Task: estimate the HSE06 result for rhombohedral KGeH3 (R3m).
Answer: calculated energy gap 2.86 eV

Q: What does HSE06 give for monoclinic YScSe3 (P21/m)?
A: The E_form is -2.01 eV atom⁻¹.

Q: What does MACE-MPA-0 (machine-learned potential) give for CaScSe2 (P4/mmm)?
A: The bulk modulus is 59 GPa.

Q: What does HSE06 give for tetragonal SnIn (P4/mmm) (pressurized to 4 GPa) (remark: without LO-TO splitting)?
A: The highest phonon wavenumber at q = 0 (without LO–TO splitting) is 101 cm-1.

Q: What does SG4 give for tetragonal Sn4ZnSeTe4 (I4mm)?
A: The DOS within ~0.2 eV of EF is 0.174 states/eV per atom.

Task: estimate the PBEsol result for rhombohedral Ga5N2As3 (R3m) (pressurized to 12 GPa).
Answer: V/N 16.0 Å³/atom

Task: estimate the PBEsol result for hexagonal CaSiTeO6 (P-6c2) (+4.5% strain along [0001], no Poisson relaxation).
Answer: εs 10.5

Q: What does HSE06 give for tetragonal CdCN2 (I-42d)?
A: The V/N is 17.1 Å³/atom.
Measurements on CdCN2 (R-3m) find a volume of 13.10 Å³/atom (diffraction).

Q: What does PET-OMat-S (machine-learned potential) give for orthorhombic Ga4HgZnAg2Y2 (C222) (remark: without LO-TO splitting)?
A: The highest phonon wavenumber at q = 0 (without LO–TO splitting) is 255 cm-1.

Q: What does PBEsol give for ilmenite-type ZnGeO3 (ε_biax = -1.5% in the (11-20) plane)?
A: The εs is 14.3.

Q: What does OFR2 give for reidite-type HfSiO4 (ε_biax = +1.2% in the (110) plane)?
A: The V/N is 9.8 Å³/atom.
When unstrained HfSiO4 (I41/amd) is measured, the volume is 10.73 Å³/atom (diffraction).

Task: estimate the HSE06 result for tetragonal ZnZrSc2 (P4/mmm) (remark: doubtful).
Answer: mean carrier speed at the Fermi energy 3.140 10⁵ m/s

Task: estimate the r²SCAN+D4 result for rhombohedral ThLiNTe (R-3m).
Answer: effective mass of electrons 0.50 m0

Task: estimate the MS1 result for ZrPdSn (F-43m).
Answer: E_form -0.96 eV atom⁻¹

Task: estimate the optPBE-vdW result for monoclinic GaAl3Mg2O8 (Cm).
Answer: E_form -2.92 eV atom⁻¹

Q: What does r2SCAN give for monoclinic VAlO4 (P2/c) (pressurized to 3 GPa)?
A: The εs is 30.6.

Task: estimate the PBEsol result for tetragonal PtCs2F4Cl2 (I4/mmm).
Answer: V/N 22.8 Å³/atom

Task: estimate the r2SCAN result for monoclinic RaSe2 (C2/c) (lattice parameters set to RaS2 values) (remark: doubtful).
Answer: direction-averaged optical dielectric constant 7.327 and n∞ (orientational average) 2.707

Task: estimate the r2SCAN result for tetragonal NbHfSc2O (P4/mmm) (remark: doubtful).
Answer: unit cell dimension c 4.544 angstrom

Task: estimate the r2SCAN result for rhombohedral Al7P2As2Sb3 (R3m).
Answer: V/N 24.9 Å³/atom

Task: estimate the PBEsol result for tetragonal Rb2Cs2OI2 (I4/mmm).
Answer: effective mass of electrons 0.33 m0

Task: estimate the r2SCAN result for TiCu2Al (P4/mmm).
Answer: resistivity ρ at 300 K 28.5 μΩ-cm

Q: What does HSE06 give for tetragonal KFr2AsH2F4 (I4/mmm) (remark: doubtful)?
A: The effective mass of electrons is 0.79 m0.

Task: estimate the PET-MAD-S 1.6 (machine-learned potential) result for cubic Ca2Br3F (Pn-3m).
Answer: E_form -2.60 eV atom⁻¹